Computed values

The Ga_Si defect in willemite-II silicon nitride (site fraction 1/12) was studied in WC (remark: doubtful: it includes the strain energy of another functional's geometry), where its ΔE_sub equals 3.19 eV.
ZrHfGe2Si2 (C2) was studied in vdW-DF-C09, where its calculated band gap E_g equals 0.00 eV.
Within rSCAN, the InGaS3 (010) surface (Cc) (thickness t = 10.0 Å) (remark: doubtful: it includes the strain energy of another functional's geometry) is found to have a γ_surf of 0.69 J m⁻².
Within PBE+D3(BJ), InGaSeTe (P-6m2) (-0.5% biaxial strain in the (0001) plane, indexed on the ordered cell) is found to have an a-axis length of 4.024 Å and a lattice constant c of 16.74 Å.
Within DFT (LDA), the antifluorite potassium selenide (111) surface (Fm-3m) (thickness t = 8.6 Å) is found to have an electron affinity χ of 1.58 eV.
Within DFT (PBE), In4AlGaAs3Sb3 (Cm) is found to have a formation energy from the elements of -0.19 eV per atom.
Within DFT (LDA), NbVC (P3m1) (remark: doubtful: it includes the strain energy of another functional's geometry) is found to have a formation energy from the elements of -0.46 eV per atom.
Within EAM (force field), Ta2W2Mo (I4mm) is found to have a lowest optical phonon frequency at Γ (imaginary shown as negative) of 94.01 cm⁻¹.
PtPd3Ni2Si3 (Amm2) was studied in DFT (PBEsol), where its Debye temperature (elastic) equals 367.6 K.
the ZrTiN2 (11-20) surface (P-6m2) (thickness t = 9.1 Å) was studied in vdW-DF-cx, where its vacuum work function equals 3.07 eV.
Si3Ge5 (P-43m) was studied in PET-OMat-S (machine-learned potential), where its shear modulus (VRH average) equals 50.70 GPa, its aggregate Young's modulus Y (VRH) equals 122.1 GPa, its enthalpy of mixing ΔH_mix with respect to pure Fd-3m silicon and Fd-3m germanium equals 22.04 meV per atom, its Voigt-Reuss-Hill Poisson ratio ν_VRH equals 0.204, its Vickers hardness predicted by an empirical model equals 7.656 GPa and its polycrystalline longitudinal elastic wave velocity v_l equals 5.735 km/s.
Within r²SCAN+rVV10, a sheet of Bi2Sb2SeSTe4 is found to have a formation energy from the elements of -0.22 eV per atom.
A (001) slab of moganite (silicon dioxide) (thickness t = 3.4 Å) was studied in DFT (LDA), where its electron affinity χ equals 3.14 eV. Measurements on SiO2 (amorphous) find an electron affinity of 0.9 eV (298 K).
Within DFT (PBE), the SrZn2Sb2 (11-20) surface (P-3m1) (thickness t = 6.8 Å) is found to have a calculated band gap E_g of 0.57 eV. When bulk SrZn2Sb2 (P-3m1) is measured, the band gap is 0.27 eV (polycrystal, thermal gap from the Seebeck maximum).
Within DFT (PBE), BaCaAl4Ga4 (Cmmm) is found to have a formation energy from the elements of -0.33 eV per atom.
SrBiSbO6 (P312) was studied in WC, where its CBM effective mass equals 0.40 m_e.
Within DFT (PBE), KRb3Cd4Cl12 (Im-3m) (remark: doubtful: the cell and its end members may not have kept one structure) is found to have a formation energy referenced to the Pm-3m phases of RbCdCl3 and KCdCl3 of 0.025 meV per atom.
MnP-type palladium monosilicide was studied in DFT (PBE), where its mean atomic volume equals 15.0 A^3/atom. Experimentally, it has a volume of 14.51 Å³/atom (diffraction).
Within DFT (PBEsol), the Nb4CrN5 (001) surface (I4/mmm) (thickness t = 11.0 Å) (remark: not the ground state) is found to have a mean nearest-neighbour (NN) spacing of 2.124 Å, a z_max − z_min of the slab's atomic positions of 9.040 Å and a shortest nearest-neighbor distance of 2.054 Å.
the WMo2 (001) surface (Cmcm) (thickness t = 4.4 Å) was studied in DFT (LDA), where its vacuum work function equals 4.43 eV.
calcium metasilicate (R-3c) was studied in DFT (r2SCAN), where its highest phonon frequency at q = 0 for the cell used in the calculation equals 1094 cm⁻¹.
The Si_Ge⁰ defect (3-fold site) in SnSi5C4Ge2 (P3m1) (48 atoms per supercell, pure elements as reference) was studied in DFT (PBEsol) (remark: doubtful: it includes the strain energy of another functional's geometry), where its defect formation enthalpy ΔH_f equals -0.27 eV.
Within PBE+D3(BJ), TlBPAs (R3m) is found to have a mean density of states in a window of roughly ±0.4 eV centred on E_F of 0.162 states/eV per atom.
Within PW91, LiNiCdIn (F-43m) is found to have a calculated band gap E_g of 0.00 eV.
the ZrTiSi4 (010) surface (Amm2) (thickness t = 7.2 Å) was studied in DFT (PBE), where its mean density of states in a window of roughly ±0.2 eV centred on E_F equals 0.626 states/eV per atom.
Within PW91, Sn substituting for Ge in Ge3N4 (I-43d) (1 in 12) (remark: doubtful: it includes the strain energy of another functional's geometry) is found to have a ΔE_sub of 0.98 eV.
Within DFT (PBEsol), the N_C defect (site 2 of 3) in 6H-silicon carbide (x_N = 4.17%) is found to have an a-axis length of 3.082 Å, a lattice constant c of 15.10 Å, an average bond length at the dopant site (4 nearest neighbors) of 1.918 Å and a relative change in mean atomic volume of -0.453 %.
Within SCAN, the rock-salt rubidium fluoride (001) surface (thickness t = 14.4 Å) is found to have an electron affinity χ of 0.36 eV.
Within DFT (PBE), the (010) surface of Bi2Sb2Se3Te3 (Cm) (4.2 Å film) is found to have an ionisation energy of 5.16 eV.
Ba3N (P-31m) was studied in DFT (PBE), where its mean density of states in a window of roughly ±0.4 eV centred on E_F equals 0.868 states/eV per atom.
InGaAl2O6 (Cm) was studied in DFT (PBE), where its mean bond length at the Ga site for 4-fold coordination equals 1.861 Å and its mean bond length at the In site for 4-fold coordination equals 2.145 Å.
The Al_In⁰ defect in InGa2AlP4 (Amm2) (32 atoms per supercell, pure elements as reference) was studied in DFT (PBEsol), where its defect formation enthalpy ΔH_f equals -0.92 eV.